trigonal titania (space group P3₂21, #154) by DFT-PBEsol → calculated minimum vertical band gap 3.471 eV [experiment: TiO2 (anatase, I41/amd): smallest direct gap = 3.5 eV]
orthorhombic copper indium gallium oxide Cu₂InGaO₄ (space group Pmma, #51), +4.5% uniaxial strain along [001] by DFT-HSE06 → calculated minimum vertical band gap 1.807 eV
CdS, sheet by PBE0@PBE → calculated minimum vertical band gap 3.924 eV
rhombohedral yttrium strontium titanium oxide Y₂SrTiO₆ (space group R32, #155) by PW91 → calculated minimum vertical band gap 2.346 eV
AlBN2 (space group P3m1), -4.5% biaxial strain in the (0001) plane, other dimensions held by DFT-HSE06 → calculated minimum vertical band gap 6.483 eV
trigonal Mg₃SSeTe (space group P3m1, #156), at 1 GPa by WC → calculated minimum vertical band gap 1.440 eV
wurtzite aluminum nitride (space group P6₃mc, #186), -0.75% biaxial strain in the (0001) plane by PBE+D3(BJ) → calculated minimum vertical band gap 4.672 eV [experiment: unstrained AlN (P63mc): band gap = 6.19 eV (7 K)]
tetragonal ZrSi₅N₈ (space group I4̄, #82) by DFT-PBEsol → calculated minimum vertical band gap 3.260 eV
HfSiC2 (space group P63mc) by HSE06@PBE → calculated minimum vertical band gap 1.845 eV
Sc2BiO4I (space group P4/mmm) by LDA (VWN) → calculated minimum vertical band gap 2.138 eV
monoclinic rubidium hydrogen sulfide (space group P2₁/m, #11) by HSE06@PBE → calculated minimum vertical band gap 4.254 eV
trigonal lead zirconium tin oxide Pb₃ZrSn₂O₉ (space group P3̄m1, #164) by PBEsol0 → calculated minimum vertical band gap 4.675 eV
trigonal Mo₂SSe₃ (space group P3m1, #156), +3% biaxial strain in the (0001) plane by LDA (VWN) → calculated minimum vertical band gap 0.871 eV
orthorhombic Al₄P₂AsSb (space group Pmm2, #25), +1% uniaxial strain along [100] by PBE0@PBE → calculated minimum vertical band gap 2.061 eV
rhombohedral cadmium zinc tin oxide CdZnSn₂O₆ (space group R3, #146), +1% biaxial strain in the (0001) plane by DFT-PBE → calculated minimum vertical band gap 1.089 eV
CdI2-type magnesium iodide, -0.8% biaxial strain in the (0001) plane by GW (G0W0@PBE) → calculated minimum vertical band gap 5.506 eV
zinc-blende GaSb (space group F-43m) by r²SCAN+rVV10 → calculated minimum vertical band gap 0.468 eV [experiment: band gap = 0.73 eV (zincblende, 300 K)]
orthorhombic Mg₂Cd₄SeTe₅ (space group Pmm2, #25) by PBE0@PBE → calculated minimum vertical band gap 2.586 eV
GeBi2Sb2Te7 (space group P-3m1), +1% biaxial strain in the (0001) plane by rev-vdW-DF2 → calculated minimum vertical band gap 0.206 eV
2H-gallium(III) arsenide, -1% biaxial strain in the (10-10) plane by HSE06@PBE → calculated minimum vertical band gap 1.284 eV [experiment: unstrained GaAs (sphalerite, F-43m): band gap = 1.43 eV (at Γ)]
willemite-II silicon nitride, +1.12% shear strain between [001] and [110] by HSE06@PBE → calculated minimum vertical band gap 5.597 eV [experiment: unstrained Si3N4 (Fd-3m): band gap = 4.85 eV (powder, soft X-ray emission and absorption)]
rhombohedral cadmium zinc telluride CdZnTe₂ (space group R3m, #160) by HSE06@PBE → calculated minimum vertical band gap 1.338 eV
CuAu-I GaAlAs₂, +2% biaxial strain in the (001) plane by GW (G0W0@PBE) → calculated minimum vertical band gap 1.270 eV
trigonal WSSe (space group P3̄m1, #164), -1% biaxial strain in the (0001) plane by DFT-PBEsol → calculated minimum vertical band gap 1.308 eV [experiment: WSSe (alloy, P63/mmc): optical gap = 1.77 eV (1 layer, micro-photoluminescence peak)]